When monoclinic KW5ReAsTe7 (Pm) is calculated with r2SCAN, the atomic volume is 29.4 Å³ per atom.

We ran r2SCAN on monoclinic RbCu2TaS4 (C2/m) and found that its atomic volume is 21.6 Å³ per atom.

When monoclinic Lu2CrO6 (P21/m) is calculated with r2SCAN+U, the atomic volume is 12.7 Å³ per atom.

We ran r2SCAN+rVV10 on Nb3VO6(SO4)4 (P2) and found that its atomic volume is 12.6 Å³ per atom.

When monoclinic V5S9 (Cm) is calculated with r2SCAN, the atomic volume is 17.9 Å³ per atom.

When trigonal B4AsP3 (P3m1) is calculated with r2SCAN+rVV10, the atomic volume is 12.1 Å³ per atom.

We ran r2SCAN on triclinic GdBiV6O18 (P1) and found that its atomic volume is 15.2 Å³ per atom.

We ran r2SCAN on orthorhombic TmLu3Al8 (Pmmm) and found that its atomic volume is 19.6 Å³ per atom.

When monoclinic Sr29La2O32 (C2/m) is calculated with r2SCAN, the atomic volume is 17.5 Å³ per atom.

We ran r2SCAN on monoclinic Ca3Cd(O2)4 (P2) and found that its atomic volume is 12.6 Å³ per atom.

When monoclinic lanthanum tantalate is calculated with HSE06, the atomic volume is 13.6 Å³ per atom. Measurements on it find a volume of 13.58 Å³/atom (diffraction).

We ran r2SCAN on orthorhombic Ga2SiO4 (Pna21) and found that its atomic volume is 14.8 Å³ per atom.

We ran r2SCAN on rhombohedral Sc3Hg2C2 (R-3m) (spin polarisation off) and found that its atomic volume is 17.6 Å³ per atom.

We ran r2SCAN on rhombohedral PbMg8Si7F48 (R-3) and found that its atomic volume is 11.9 Å³ per atom.

When orthorhombic molybdenum trioxide (P212121) is calculated with r2SCAN+U, the atomic volume is 13.2 Å³ per atom. Measurements on MoO3 (Pnma) find a volume of 12.69 Å³/atom (diffraction).

When tetragonal Zr2GeIrTe2 (P-4m2) is calculated with PBEsol, the atomic volume is 20.7 Å³ per atom.